First-principles data

BEEF-vdW run on CdHg4S2Se3 in Imm2, (100) surface, 4.3 Å film finished: calculated electronic band gap = 1.17 eV
GGA-PBEsol run on ZrTi3N2 in Amm2, (010) face, d_slab = 6.9 Å finished: calculated electronic band gap = 0.00 eV
HSE06 run on Pt2Al3 in P-3m1, (11-20) face, d_slab = 6.3 Å finished: calculated electronic band gap = 0.00 eV
HSE12 run on AgCl in R3m, (11-20) face, d_slab = 10.4 Å finished: calculated electronic band gap = 3.25 eV; vs expt.: bulk AgCl (Fm-3m): band gap = 3.0 eV
HSE06 run on Hf2Ni2Zn3 in C2/m, (100) surface, 12.3 Å film finished: calculated electronic band gap = 0.00 eV
vdW-DF2 run on Ti2Mn8AlGa in P-4m2 finished: calculated electronic band gap = 0.00 eV
HISS run on HgZn2S3 in P3m1, (11-20) face, d_slab = 5.8 Å finished: calculated electronic band gap = 3.20 eV
rVV10 run on Ta5Pt3 in Cmmm finished: calculated electronic band gap = 0.00 eV
HSE06 run on Mn4FeNi5 in C2/m, (110) face, d_slab = 7.7 Å finished: calculated electronic band gap = 0.00 eV
HISS+SOC run on YbAl2Si2 in P-3m1, (11-20) face, d_slab = 4.1 Å finished: calculated electronic band gap = 0.98 eV
r²SCAN run on HfZrMoZn in P4mm finished: calculated electronic band gap = 0.00 eV
PBEsol+DMFT run on ErFe2Si2 in I4/mmm, (100) face, d_slab = 3.9 Å (remark: 4f levels left out) finished: calculated electronic band gap = 0.00 eV
HSE06 run on Ti3Ir in Fm-3m, (110) face, d_slab = 8.8 Å finished: calculated electronic band gap = 0.00 eV; vs expt.: bulk Ti3Ir (A15, Pm-3n): band gap = 0 eV (a metal, no gap)
LDA run on AuHS in Aem2, freestanding sheet, number of layers: 1 finished: calculated electronic band gap = 2.04 eV
HISS run on CaGeO3 perovskite in Pnma, (001) face, d_slab = 7.9 Å finished: calculated electronic band gap = 4.04 eV
r2SCAN+SOC run on Hf3NbAl2C2 in P3m1, (11-20) face, d_slab = 8.0 Å finished: calculated electronic band gap = 0.00 eV
HSE12 run on ZrPtGa2 in Pnma, (001) face, d_slab = 9.8 Å finished: calculated electronic band gap = 0.00 eV
HSE03 run on NiGaO3 in R-3 (remark: doubtful) finished: calculated electronic band gap = 0.68 eV
LDA run on Sn3Si5C4Ge4 in Cm finished: calculated electronic band gap = 0.00 eV
r2SCAN+rVV10+SOC run on Ti2TaW2Mo4 in C2/m, (001) face, d_slab = 13.4 Å finished: calculated electronic band gap = 0.00 eV
HSE12s run on HfMoGe in Pnma, (100) surface, 10.4 Å film finished: calculated electronic band gap = 0.00 eV
r2SCAN+SOC run on SrAu2Ga in P63/mmc finished: calculated electronic band gap = 0.00 eV
HISS run on AgTeSe4 in P2/c, (010) surface, 7.9 Å film finished: calculated electronic band gap = 0.00 eV
HSE06 run on SrCaO2 in P4/mmm finished: calculated electronic band gap = 4.94 eV
HSE06 run on MgSnGeO3 in Cm finished: calculated electronic band gap = 2.60 eV
HISS run on SnZrS3 in Pnma, (010) surface, 3.7 Å film finished: calculated electronic band gap = 3.14 eV; vs expt.: bulk SnZrS3 (Pnma): band gap = 1.21 eV (powder, optical measurement)
HSE06 run on Nb8Pd in Fmmm, (001) face, d_slab = 20.6 Å finished: calculated electronic band gap = 0.00 eV
HSE06 run on YSc2Al in P4mm finished: calculated electronic band gap = 0.00 eV
HISS run on CsGaSe2 in C2/c finished: calculated electronic band gap = 3.88 eV
r²SCAN run on Ta4SnC2P, (11-20)-oriented film, about 8 Å thick, orientation given in the ordered crystal's axes, with silicon in place of the outermost tin finished: calculated electronic band gap = 0.00 eV
HISS+SOC run on NaRaIrH6 in F-43m, (110) face, d_slab = 8.4 Å (remark: doubtful: the cells may differ in a second way, such as a distortion that only some of them made, so their differences needn't come from the stated change) finished: calculated electronic band gap = 4.18 eV
rMS-RPBEl run on HfCrP in Pnma, (001) face, d_slab = 3.7 Å finished: calculated electronic band gap = 0.00 eV